Computed values

Experimentally, BiCu3S3 (P212121) has a smallest direct gap of 1.18 eV (film, 80 K, optical absorption onset).
Q: What does HSE06, corrected for spin-orbit coupling give for BiCu3S3 [P212121]?
A: The calculated least direct gap is 1.47 eV.

In experiments on V4Ba2Te3O18 (C2/c), the volume is 15.09 Å³/atom (293 K, diffraction).
Q: What does HSE06+D3 give for V4Ba2Te3O18 [C2/c]?
A: The volume is 14.6 Å³/atom.

In experiments on FeGe (P213), the net moment is 0.5 μB/atom (on a bulk sample).
Task: estimate the r2SCANh result for B20 iron germanide (remark: in its own antiferromagnetic order).
Answer: magnetic moment 0.00 μB/atom

Q: What does revPBE give for spinel zinc manganite (remark: the highest of several in any direction)?
A: The LO phonon at Γ is 658 cm⁻¹.

When LaPO4 (P21/c) is measured, the volume is 12.79 Å³/atom (diffraction).
Task: estimate the MS2 result for monoclinic lanthanum phosphate.
Answer: volume 12.8 Å³/atom

Q: What does HSEsol give for scacchite (MnCl2) [R-3m]?
A: The calculated band gap is 5.04 eV.

In the lab, Mo10Ag6O33 (P-1) shows a static permittivity of 14 (ceramic, microwave, sintered at 500 C).
Q: What does r2SCAN+D4 give for Mo10Ag6O33 [P-1]?
A: The static dielectric constant is 17.5.

Q: What does r2SCAN+rVV10 give for red bronze Mo3KO9?
A: The magnetic moment is 0.00 μB/atom.

When Sr2YbNbO6 (P21/c) is measured, a = 5.79, b = 5.817 Å (295 K, neutron powder diffraction, on the paper's own axes).
Q: What does BLYP give for Sr2YbNbO6 [P21/c]?
A: The lattice constant a is 5.879 Å, the lattice constant b is 5.947 Å, the lattice constant c is 10.183 Å and the cell angle β is 125.05 degrees.

When Ti3SiC2 (P63/mmc) is measured, the bulk modulus is 185.6 GPa (polycrystal, 298 K, resonant ultrasound spectroscopy).
Q: What does vdW-DF3-opt2 give for Ti3SiC2 (titanium silicon carbide) [P6_3/mmc]?
A: The bulk modulus is 191 GPa.

Task: estimate the vdW-DF2 result for Hg3Cs2S4 [Ibam].
Answer: formation energy -0.58 eV/atom

As measured, Co2Nb (Fd-3m) has a formation enthalpy of -13.7 kcal/mol (298 K).
Task: estimate the BEEF-vdW result for cubic Laves phase Co2Nb.
Answer: formation energy -0.10 eV/atom

When Co (P63/mmc) is measured, the bulk modulus is 191.4 GPa (hcp).
Task: estimate the vdW-DF2 result for hcp cobalt [P6_3/mmc].
Answer: bulk modulus 177 GPa

Experimentally, NaI (Fm-3m) has an electronic permittivity of 2.93.
Q: What does RPBE give for NaI (sodium iodide) [Fm-3m]?
A: The electronic permittivity is 3.12.

As measured, PbSe (Fm-3m) has a C44 of 15.9 GPa (300 K).
Q: What does BEEF-vdW give for rock salt lead selenide?
A: The elastic constant C33 is 108 GPa, the elastic constant C44 is 16.7 GPa and the elastic constant C66 is 16.7 GPa.

Measurements on Pd3Gd (Pm-3m) find a = 4.08 Å (diffraction).
Q: What does B3LYP give for Pd3Gd [Pm-3m]?
A: The lattice constant a is 4.195 Å.

In the lab, In3Ce (Pm-3m) shows a = 4.687 Å.
Q: What does GGA-PBE give for In3Ce [Pm-3m]?
A: The lattice constant a is 4.716 Å.

Experiment gives GaFeCo2 (Fm-3m) a volume of 11.80 Å³/atom (diffraction).
Q: What does BEEF-vdW give for Heusler GaFeCo2?
A: The volume is 11.9 Å³/atom.

When CuF2 (P21/c) is measured, a = 3.294, b = 4.568, c = 5.358 Å (4.2 K, neutron powder diffraction, on the paper's own axes).
Task: estimate the r²SCAN result for monoclinic copper(II) fluoride [P2_1/c].
Answer: lattice constant a 3.331 Å, lattice constant b 4.528 Å, lattice constant c 5.303 Å and cell angle β 120.58 degrees

When CuWO4 (P-1) is measured, the volume is 11.02 Å³/atom (diffraction).
Task: estimate the PBE+D3 result for triclinic copper tungstate.
Answer: volume 11.3 Å³/atom

Experiment gives CoBr2 (P-3m1) a formation enthalpy of -52.8 kcal/mol (298 K).
Q: What does B3LYP give for CoBr2 [P-3m1] (remark: it relaxed far from the starting structure)?
A: The formation energy is -0.91 eV/atom.

When AgYbGe (P-62m) is measured, the volume is 19.81 Å³/atom (diffraction).
Q: What does optB88-vdW give for AgYbGe [P-62m]?
A: The volume is 20.9 Å³/atom.

Q: What does r²SCAN give for LuNi [Pnma]?
A: The lattice constant a is 6.919 Å, the lattice constant b is 4.011 Å and the lattice constant c is 5.310 Å.

Q: What does r2SCANh give for CuHgSe2O6 [P2_1/c] (on the r2SCAN structure)?
A: The calculated band gap is 3.18 eV.